Simulation summary

With GGA-PBE, we obtain for a sheet of HfS2 a lowest optical phonon at the zone centre (negative if imaginary) of 142.1 cm⁻¹.

Calculations on Y2InN3 in No. 164 with DFT-LDA yield a density of 6.901 g/cm³, a mean distance to the nearest neighbour of 2.371 Å, a lattice constant a of 3.380 Å, a lattice constant c of 16.28 Å and a mean distance from the Y site to its 6 nearest neighbours of 2.391 Å.

With DFT-LDA, we obtain for MoPtS4 in No. 187 a density of states within about 0.2 eV of the Fermi level of 0.522 states/eV per atom.

Calculations on rock-salt sodium hydride with MACE-MPA-0 (machine-learned potential) (remark: without LO-TO splitting) yield a top optical phonon of 495 cm-1. Experimentally, NaH (Fm-3m) has a highest zone-centre phonon of 500.3 cm⁻¹ (powder, zone-centre TO phonon).

Calculations on Pb3ZrTi2O9 in P4mm (-1% biaxial strain in the (001) plane) with HSE yield a computed smallest direct gap of 3.550 eV.

With MACE-MPA-0 (machine-learned potential), we obtain for Mg2TiGeO6 in No. 146 (remark: without LO-TO splitting) a top optical phonon of 684 cm-1.

With PET-OMAD-S (machine-learned potential), we obtain for WTiRh3Al7 in P312 (remark: without LO-TO splitting) a top optical phonon of 375 cm-1.

With DFT-LDA, we obtain for Mn2Pt3Ni3 in P4mm a net moment of 1.1 μB/atom.

Calculations on indium nitride (InN) with PW91 yield a volume of 16 Å³/atom. Experimentally, it has a volume of 15.39 Å³/atom (diffraction).

With r²SCAN, we obtain for PtGeSb2TeSe4 in No. 8 an energy of formation of -0.1 eV/atom.

With PBE+D3(BJ), we obtain for ordered TlGaS0.5Se1.5 in No. 156 (at 1.5 GPa) a volume of 25 Å³/atom.

With GGA-PBE, we obtain for InSn in No. 194 (remark: doubtful: it includes the strain energy of another functional's geometry) an energy relative to the C2/m structure of 84.05 meV/atom.

With HSE06@PBE, we obtain for LuAP (LuAlO3) in No. 12 a computed smallest direct gap of 6.056 eV.

With GGA-PBE, we obtain for Fe3Pt2Ni7 in No. 47 a volume of 12 Å³/atom.

Calculations on a 2D sheet of arsenic telluride (As2Te3) (+1.6% in-plane biaxial strain) with PBE+D3 (remark: without LO-TO splitting) yield a top optical phonon of 202 cm-1.

With GGA-PBE, we obtain for CuCoAl2 in No. 225 a volume of 12 Å³/atom.

Calculations on ordered Zr0.5Ti0.5TaSi in No. 38 (at 6 GPa) with DFT-LDA yield a volume of 16 Å³/atom.

Calculations on ordered Si2.5Ge0.5Sb4 in No. 6 with GGA-PBE yield a density of 4.245 g/cm³, a mean distance to the nearest neighbour of 2.656 Å, a lattice constant a of 11.00 Å, a lattice constant b of 4.383 Å, a lattice constant c of 11.03 Å and a β of the conventional cell of 119.2 °.

With PET-OMat-S (machine-learned potential), we obtain for Co2PtNiAs2 in No. 189 an elastic constant C11 of 151.1 GPa, an elastic constant C12 of 248.5 GPa, an elastic constant C13 of 138.9 GPa, an elastic constant C33 of 158.1 GPa and an elastic constant C44 of -63.09 GPa.

With GGA-PBEsol, we obtain for Sc3RuC4 in No. 71 ((001) in-plane biaxial strain of -3%) a computed band gap of 0.0 eV.

With GGA-PBE, we obtain for HfNiSi2 in No. 25 (at 10 GPa) a density of states within about 0.4 eV of the Fermi level of 0.391 states/eV per atom.

Calculations on Sc3LuN in Pm-3m (on the lattice of Sc3InN) with PET-OMat-S (machine-learned potential) (remark: without LO-TO splitting) yield a top optical phonon of 399 cm-1.

Calculations on CdZn5S3Se3 in No. 8 (under biaxial strain of -1.5% in the (001) plane, other dimensions fixed) with GGA-PBEsol yield a mean electron mass of 0.13 m_e.

With vdW-DF-cx, we obtain for InAlP2 in R3m (-1% biaxial strain in the (0001) plane) a mean electron mass of 0.36 m_e.